Simulation summary

Zr-Cu-Al compound ZrCu₆Al (space group P4/mmm) by MACE-MPA-0 (machine-learned potential) => mean atomic volume 13.8 Å³/atom
LaOs₂Ge₂ (lanthanum osmium germanide) (space group I4/mmm) by GGA-PBEsol => mean atomic volume 18.4 Å³/atom
Co₃GeSi (space group Cmcm) by PET-OMat-S (machine-learned potential) => mean atomic volume 12.0 Å³/atom
BaCuO₆I (space group P3̄1c) by r²SCAN => mean atomic volume 14.9 Å³/atom
Zr₅Si₄ (zirconium silicide) (space group R3̄m), under biaxial strain of +1.5% in the (0001) plane by PET-OMAD-S (machine-learned potential) => mean atomic volume 19.8 Å³/atom
KInI₃ (potassium indium iodide) (space group R3) by r²SCAN => mean atomic volume 44.9 Å³/atom
VWIr10 (space group Imm2) by GGA-PBEsol => mean atomic volume 14.1 Å³/atom
Co-Pt-Pd compound CoPt₁₂Pd₃ (space group P4/mmm) by EAM (force field) => mean atomic volume 14.7 Å³/atom
Ru-Rh-In compound RuRh₂In₃ (space group I4/mmm), under biaxial strain of +2.25% in the (001) plane by GGA-PBEsol => mean atomic volume 16.5 Å³/atom
AgCuHgSnTe₄ (space group I4̄), uniaxially strained by -3% along [100] by r²SCAN => mean atomic volume 31.8 Å³/atom
B2 CoFe (space group Pm-3m) by GGA-PBEsol => mean atomic volume 11.0 Å³/atom [measured: volume 11.66 Å³/atom (diffraction)]
chlorotrifluoromethane (space group Cmc2₁), external pressure of 4.5 GPa by rVV10 => mean atomic volume 12.6 Å³/atom
W₃Se₂Te₄ (space group P3m1), uniaxially strained by +0.8% along [11̄00] by rev-vdW-DF2 => mean atomic volume 24.6 Å³/atom
Ti-Co-Cu-Ni compound TiCoCuNi (space group F4̄3m) by EAM (force field) => mean atomic volume 12.9 Å³/atom
Co2PtAl4 (space group Imm2) by r²SCAN => mean atomic volume 13.2 Å³/atom
CaV2Se4 (space group Pnma) by r²SCAN => mean atomic volume 21.2 Å³/atom